Computed values

SevenNet-l3i5 (machine-learned potential) run on Ba2Sc2P2O (I4/mmm) finished: elastic constant C11 = 121.4 GPa, elastic constant C12 = 41.37 GPa, elastic constant C13 = -0.07 GPa, elastic constant C33 = -0.41 GPa, elastic constant C44 = -0.06 GPa
SevenNet-0 (machine-learned potential) run on orthorhombic Co₂WSi₆ (#21) finished: volume = 13.4 Å³ per atom
r2SCAN run on monoclinic Nb₂V₄N₃ (#5) finished: volume = 11.4 Å³ per atom
r²SCANh run on Mg4ZnO5 (R-3m), +1.6% biaxial strain in the (0001) plane finished: calculated band gap = 5.01 eV
PBEsol run on trigonal YScCu₂O₄ (#164) finished: lowest optical phonon at the zone centre (negative if imaginary) = 42.48 cm⁻¹, mean electronic relative permittivity = 5.596, long-wavelength refractive index (mean over directions) = 2.366, birefringence (extraordinary less ordinary index) = -0.147
optPBE-vdW run on cubic MgScPtRh (#216) (remark: without LO-TO splitting) finished: highest zone-center phonon frequency = 287 cm⁻¹
PBEsol run on monoclinic Cs₅HBr₄ (#12) finished: mean electron effective mass = 0.95 electron masses
MACE-MPA-0 (machine-learned potential) run on orthorhombic K₂AuBr₂Cl₂ (#65) finished: bulk modulus = 12 GPa
PBEsol run on orthorhombic In₃AlNSb₃ (#38), +3% shear strain between [010] and [001] finished: lowest optical phonon at the zone centre (negative if imaginary) = 32.97 cm⁻¹
HSE06 run on triclinic ordered Mo₀.₇₅W₀.₂₅O₃ (#1), -3% biaxial strain in the (001) plane finished: calculated smallest direct gap = 2.918 eV, energy relative to the unstrained cell = 5.726 meV/atom, mean in-plane stress, positive in tension = -2.417 GPa
LDA run on rhombohedral tantalum monoxide (#166) finished: volume = 10.5 Å³ per atom [lab value: TaO (Fm-3m): volume 10.81 Å³/atom (diffraction)]
PBEsol run on trigonal ordered Cd₀.₈₇₅Hg₀.₁₂₅Se (#156) finished: shear modulus (Hill average) = 14.81 GPa, Young's modulus (Hill average) = 40.56 GPa, elastic constant C11 = 72.81 GPa, elastic constant C12 = 44.51 GPa, elastic constant C13 = 37.30 GPa
SevenNet-0 (machine-learned potential) run on orthorhombic Co₆Zn₃Si₂Ge (#65), -2% biaxial strain in the (001) plane finished: lowest optical phonon at the zone centre (negative if imaginary) = 99.92 cm⁻¹
optB88-vdW run on tetragonal Bi₂ScInO (#123) finished: volume = 24.0 Å³ per atom
PBEsol run on hexagonal Mg₂LaZn₃ (#191) finished: lowest optical phonon at the zone centre (negative if imaginary) = 50.55 cm⁻¹, resistivity from phonons at 300 K (in the basal plane) = 50.79 μΩ cm, resistivity from phonons at 300 K (along c) = 30.53 μΩ cm, electron-phonon coupling constant λ = 0.648, electrons' mean free path at 300 K = 4.110 nm
r2SCAN run on tetragonal AgIn₂PS₂ (#119), on the lattice of AgIn2AsS2 finished: mean distance to the nearest neighbour = 2.548 Å, mean distance from the P site to its 4 nearest neighbours = 2.561 Å
r2SCAN run on tetragonal InGe₂Sb (#122) finished: calculated band gap = 0.00 eV
HSE06 run on triclinic ordered In₀.₅Ga₁.₅S₂Te (#1) finished: longitudinal speed of sound in a polycrystal = 3.372 km/s, transverse speed of sound in a polycrystal = 1.991 km/s, elastic Debye temperature = 217.7 K
rMS-RPBEl run on ZrTiNSe (R3m) finished: volume = 14.6 Å³ per atom
HSE06 run on monoclinic ordered In₀.₂₅Al₀.₇₅P₀.₅Sb₀.₅ (#8) finished: volume = 25.8 Å³ per atom
PET-OMat-S (machine-learned potential) run on cubic MnFe₂In (#225) (remark: not the ground state) finished: formation energy = 0.25 eV per atom
LAK run on trigonal ZrMo₂SiC₄ (#156) finished: volume = 13.2 Å³ per atom
r2SCAN run on tetragonal SrLaYAg (#99) (remark: doubtful) finished: resistivity from phonons at 300 K (in the basal plane) = 143.6 μΩ cm, resistivity from phonons at 300 K (along c) = 257.2 μΩ cm, electron-phonon coupling constant λ = 0.998, electrons' mean free path at 300 K = 1.443 nm
PBEsol run on trigonal In₆N₄PAs (#156) finished: formation energy = 0.09 eV per atom
HSE06 run on FeAg2Cu (P4/mmm) finished: formation energy = 0.17 eV per atom
MACE-MPA-0 (machine-learned potential) run on MgHgS2 (C2/m) finished: volume = 22.6 Å³ per atom
r²SCAN+SOC run on CsTlAg2Br3Cl (P1) finished: volume = 34.9 Å³ per atom
PET-OMAD-S (machine-learned potential) run on tetragonal ordered ZnSe₀.₂Te₀.₈ (#82) finished: elastic constant C44 = 31.65 GPa, Poisson's ratio (Hill average) = 0.299, longitudinal speed of sound in a polycrystal = 3.787 km/s, transverse speed of sound in a polycrystal = 2.028 km/s, elastic Debye temperature = 225.4 K
PBEsol run on CrNi2 (P63/mmc), on the lattice of CrRh2 finished: lowest optical phonon at the zone centre (negative if imaginary) = 44.48 cm⁻¹
PBEsol run on Cd2SeS (P3m1) finished: highest zone-centre vibration of the computed cell = 273.4 cm⁻¹
revPBE0 run on orthorhombic RbTe (#55), on the lattice of CsTe finished: calculated band gap = 2.33 eV
EV93 run on trigonal NaRhSe₂ (#164) finished: calculated band gap = 0.82 eV